fluorite CdF2 (Fm-3m), (110) surface, 3.8 Å film by PBE0@PBE → computed band gap 6.17 eV [observed: bulk CdF2 (Fm-3m): band gap = 8.0 eV (approximate)]
ruthenium ditelluride, (010) surface slab, about 13 Å thick, with Se for the outermost Te by rev-vdW-DF2 → computed smallest direct gap 0.378 eV
Se2S (C2) by PBE+D3(BJ) (remark: doubtful: the cell and its end members may not have kept one structure) → energy of mixing from Se and S in the P3121 structure 27.26 meV/atom
CsNaF2 (R-3m) by r2SCAN → mean electron effective mass 0.45 electron masses
anatase titanium(IV) oxide(100) slab, 7.5 Å film by PBEsol → electron affinity 4.86 eV [observed: TiO2 (anatase, I41/amd): electron affinity = 3.9 eV]
CrWN2 (Pmm2) by LDA (remark: doubtful) → volume 8.9 Å³ per atom
B27 titanium monosilicide by LDA → density of states within about 0.4 eV of the Fermi level 0.407 states/eV per atom
ZrHfCN (R3m), W_Zr, 25% W by LDA → density of states within about 0.4 eV of the Fermi level 0.277 states/eV per atom
Zn2NCl (R3m), sheet, 1 layer by optB88-vdW (remark: doubtful) → electron affinity 3.86 eV
ZrTiSeS3O2, two-dimensional structure by PBEsol (remark: doubtful: the cell and its end members may not have kept one structure) → energy of mixing from ZrTiSeS5 and ZrTiSeO5 as such sheets 151.0 meV/atom
β-brass (CuZn) (Pm-3m), Li_Zn, 12.5% Li by PBEsol+D3(BJ) (remark: doubtful: the k-mesh, or the interpolation on it, may be too coarse) → density of states within about 0.4 eV of the Fermi level 0.273 states/eV per atom
In2Ga3PAs4 (I-4m2) by PET-OMat-S (machine-learned potential) → formation energy -0.28 eV per atom
γ-phosphorus(V) nitride (Imm2), Si_P (4-fold site), 16.7% Si by r2SCAN → computed widest gap near the Fermi level 3.222 eV, computed gap between filled and empty levels 0.000 eV [observed: P3N5 (amorphous): optical gap = 5.1 eV (film, approximate value)]
epsilon-titanium(II) hydride(101) slab (I4/mmm), 10.2 Å film by LDA → work function 4.52 eV
lithium iodide (P6_3mc), Te_I, 1 in 18 by B3LYP → computed widest gap near the Fermi level 3.271 eV, computed gap between filled and empty levels 1.820 eV, net spin moment of the cell 1 μB, largest spin moment on one atom 0.445 μB [observed: LiI (P63mc): optical gap = 6.12 eV (film, exciton spectrum)]
rock-salt caesium chloride(001) slab, 10.3 Å film by vdW-DF-C09 → surface energy 0.23 J/m²
TaNbN2 (Pmm2), P_N (next to 2 Nb and 4 Ta), 1 in 16 by LDA → substitution energy 3.48 eV
BaSrHfZrO6 (P4/mmm), In_Zr, 1 in 4 by PBEsol (remark: doubtful: the moment doesn't fit the electron count, so bands are partly filled on this k-mesh) → net spin moment of the cell 0.652 μB, largest spin moment on one atom 0.058 μB
TiNbB2 (Amm2) by PBEsol → volume 10.8 Å³ per atom
Pd6SiGe2 (P-6) by r2SCAN (remark: doubtful: it includes the strain energy of another functional's geometry) → energy of mixing from Pd2Si and Pd2Ge in the P-62m structure 4.286 meV/atom
Hf3ZrSeS7, sheet by PBE (remark: doubtful) → mean electron effective mass 0.45 electron masses
Ti5NbN6 (P-3m1), Hf_Nb, 1 in 4 by PBEsol (remark: doubtful: two programs disagree under PBEsol) → substitution energy -1.32 eV
NbSSe (P-3m1), P_Se, 1 in 8 by PBE (remark: doubtful: it includes the strain energy of another functional's geometry) → substitution energy 1.54 eV
Cd3SSeTe(010) slab (Imm2), 6.6 Å film by PBEsol → ionization potential 5.41 eV